Calculated properties

Crystal, Space group, Case, Theory, Volume [Å3/atom], expt.
GaNbO4, #216, [110] axis strained uniaxially by +1.5%, PET-OMat-S (machine-learned potential), 26.0, unstrained GaNbO4 (C2): volume = 12.59 Å³/atom (diffraction)